Ba2CoNiTe4 (P4mm) | DFT-PBE | ΔE_f -0.88 eV atom⁻¹
YbMg2Sb2 (P-3m1), +1.5% biaxial strain in the (0001) plane | DFT-PBEsol (remark: without LO-TO splitting) | ω_max(Γ) 231 cm^-1
wurtzite AlSb (P63mc) | PBEsol+D4 | volume 28.6 Å3/atom; vs observed: AlSb (F-43m): volume = 28.86 Å³/atom (diffraction)
CoCl2, sheet | LAK | IP 7.08 eV